Computed values

Ti2VC3 (space group Immm) by PBE (remark: doubtful: it includes the strain energy of another functional's geometry) => E<sub>form</sub> -0.74 eV/atom
3R-MoS<sub>2</sub> (space group No. 160), 2D sheet, thickness of 2 layers by LDA (remark: doubtful) => electron affinity (EA) 4.59 eV; vs experiment: MoS2 (P63/mmc): electron affinity = 4 eV
NbSnSeS<sub>3</sub> (space group No. 6), 2D sheet, 1-layer slab by LDA => electron work function 5.74 eV
ordered NaCl<sub>0.6</sub>I<sub>0.4</sub>(1 0 0) (space group No. 12), 6.1 Å thick film by PW91 => calculated bandgap 3.31 eV
cubic CoSe<sub>2</sub>(0 0 1) (space group No. 205), 11.7 Å thick film by PET-OMat-S (machine-learned potential) => surface energy per unit area 0.31 J m⁻²
ordered Hf<sub>0.75</sub>Zr<sub>0.25</sub>N (space group No. 221) by r2SCAN => S-wave velocity of the polycrystalline material 3.718 km/s, Θ<sub>D</sub> (elastic) 542.6 K
ZrZn<sub>2</sub>Ga (space group No. 123), neutral missing gallium atom (v<sub>Ga</sub>), 32-atom simulation cell, with respect to the elemental phases by PBEsol (remark: doubtful) => formation energy 2.73 eV
Mo (space group Im-3m), (001) surface, 9.4 Å film by PBEsol => electron work function 3.98 eV; vs experiment: work function = 4.53 eV (bcc, single crystal, (001) face)
stannite Cu<sub>2</sub>CdSnSe<sub>4</sub> (space group No. 121), neutral missing selenium atom (v<sub>Se</sub>), 32 atoms/cell by PBE => calculated gap between the highest occupied and lowest unoccupied levels 0.000 eV
EuAlGa<sub>3</sub> (space group No. 107) by PET-OMat-S (machine-learned potential) => Hill shear modulus 14.00 GPa, isotropic Young's modulus in the Voigt–Reuss–Hill (VRH) scheme 38.75 GPa, largest normal-mode wavenumber at the simulation cell's Brillouin-zone center 329.7 cm-1, EuGa<sub>4</sub>–EuAl<sub>4</sub> mixing energy (I4/mmm endmembers as reference) -7.856 meV atom⁻¹
Mn2Fe3Pt3Ni4 (space group Pm) by PET-OMat-S (machine-learned potential) => S-wave velocity of the polycrystalline material 3.066 km/s, Θ<sub>D</sub> (elastic) 448.2 K
α-SnS by PET-OMat-S (machine-learned potential) (remark: doubtful: it includes the strain energy of another functional's geometry) => E<sub>form</sub> -0.45 eV/atom; vs experiment: formation enthalpy = -100 kJ/mol (298 K)
MnP-type NiSi (space group Pnma), (001) surface, 5.6 Å film by PBE => mean nearest-neighbour distance 2.257 angstrom, slab thickness d between the centres of the outermost atoms 4.223 angstrom, shortest interatomic distance d<sub>min</sub> 2.242 angstrom
GeBiSbSe<sub>4</sub> (space group No. 160), 2D sheet, thickness of 2 layers by rev-vdW-DF2 (remark: doubtful) => electron work function 4.80 eV
Mg3Zn2HgO6 (space group C2), (100) surface, 9.8 Å film by PBEsol => calculated lowest direct band-gap energy E<sub>dir</sub> 1.395 eV
ordered Hg<sub>0.8</sub>Zn<sub>0.2</sub>S(11-20) (space group No. 160), 8.3 Å thick film by LDA => ionisation energy 5.84 eV
Ru<sub>2</sub>Ni(11-20) (space group No. 164), 5.3 Å thick film by PBE => electron work function 4.50 eV
InBAsP (space group Pmn21), (100) surface, 5.5 Å film by PBEsol => mean nearest-neighbour distance 2.114 angstrom, slab thickness d between the centres of the outermost atoms 4.463 angstrom, shortest interatomic distance d<sub>min</sub> 1.885 angstrom
TaZrTe<sub>4</sub> (space group No. 10) by PBEsol (remark: doubtful: it includes the strain energy of another functional's geometry) => E<sub>form</sub> -0.59 eV/atom
LaIrSi<sub>3</sub>(1 0 0) (space group No. 107), 4.3 Å thick film by MACE-MPA-0 (machine-learned potential) => surface energy per unit area 1.16 J m⁻²
KCl(0 0 1), 18.7 Å thick film by PBE+D3 => calculated lowest direct band-gap energy E<sub>dir</sub> 5.119 eV; vs experiment: bulk KCl (rock-salt, Fm-3m): band gap = 8.5 eV (approximate)
ordered W<sub>0.5</sub>Mo<sub>0.5</sub>O<sub>3</sub> (space group No. 6), 2D sheet, 1-layer slab by PBE (remark: doubtful) => electron affinity (EA) 7.56 eV
Ta (space group Im-3m) by PBE => cell volume per atom 18.3 Å^3/atom; vs experiment: volume = 18.01 Å³/atom (diffraction)
B1 CsI, neutral missing cesium atom (v<sub>Cs</sub>), 32 atoms/cell by r2SCAN => calculated max. energy gap near E<sub>F</sub> 4.618 eV, calculated gap between the highest occupied and lowest unoccupied levels 0.000 eV; vs experiment: undoped CsI (CsCl type, Pm-3m): band gap = 6.1 eV (mostly low-temperature values)
ordered Si<sub>0.5</sub>Ge<sub>0.5</sub>O<sub>2</sub> (space group No. 65), palladium atom occupying a germanium lattice site (Pd<sub>Ge</sub>), sublattice concentration 1/4 by revTPSS => calculated max. energy gap near E<sub>F</sub> 0.990 eV, calculated gap between the highest occupied and lowest unoccupied levels 0.990 eV
B2 IrAl, neutral missing aluminum atom (v<sub>Al</sub>), 32 atoms/cell by PBEsol (remark: doubtful) => N(E) within ~0.4 eV of E<sub>F</sub> 0.133 states/eV per atom
FeCoNi2 (space group Pmmm), (110) surface, 8.0 Å film by PBE (remark: doubtful: it includes the strain energy of another functional's geometry) => surface energy per unit area 1.80 J m⁻²
Na<sub>4</sub>IrO<sub>4</sub>(0 0 1) (space group No. 87), 9.4 Å thick film by PBEsol => electron work function 3.26 eV
BaZn<sub>2</sub>Ga<sub>2</sub>(1 0 0) (space group No. 129), 9.0 Å thick film by PBE => electron work function 3.39 eV
GaAl<sub>6</sub> (space group No. 166), iron atom occupying an aluminum lattice site (Fe<sub>Al</sub>) (site 2 of 3), sublattice concentration 1/24 by PBEsol => ΔE<sub>sub</sub> -0.17 eV
HfW<sub>2</sub>CrN<sub>2</sub>(1 1 0) (space group No. 99), 4.3 Å thick film by LDA (remark: doubtful) => mean nearest-neighbour distance 2.071 angstrom, slab thickness d between the centres of the outermost atoms 2.319 angstrom, shortest interatomic distance d<sub>min</sub> 1.919 angstrom
BaMn2Sb2 (space group I4/mmm), neutral H interstitial, 25-atom cell, from the pure elements by PBEsol => formation energy 0.26 eV